Simulation summary

| Compound | Space group | Method | Volume per atom [Å3/atom] | experiment |
|---|---|---|---|---|
| CdHg3SeSTe2 | Cm | PBE | 33 | - |
| 2H-silver cobalt oxide | - | PBEsol | 11 | - |
| InGaAl2Se6 | R3 | PBE | 23 | - |
| Sr2CuO2I2 | I4/mmm | PBE+D3(BJ) | 23 | - |
| In2AlGaO6 | R3 | PBE | 11 | - |
| Sn3S4Se2 | Cm | PET-OMat-S+D3(BJ) (machine-learned potential) | 24 | - |
| Sc2InGaO6 | R3 | SevenNet-l3i5 (machine-learned potential) | 12 | - |
| RuNiGeSi | P2_1 | SevenNet-l3i5 (machine-learned potential) | 13 | - |
| Cs2LiAgCl4 | P4mm | PBE | 31 | - |
| cesium lead iodide dibromide (CsPbIBr2) | P4/mmm | MACE-MPA-0 (machine-learned potential) | 46 | - |
| cubic lanthanum aluminate | - | SevenNet-0 (machine-learned potential) | 11 | volume 11.08 Å³/atom (diffraction) |
| Nb3CN2 | Immm | PBE | 11 | - |
| Mg3Cd3TeS5 | P31m | PBE | 26 | - |
| Cs2MnH5F | I4mm | PBE | 21 | - |
| 1T-tin diselenide | - | PBE+D3 | 27 | volume 25.73 Å³/atom (diffraction) |
| Cd2MgZnS2Se2 | Fmm2 | PET-OMat-S (machine-learned potential) | 26 | - |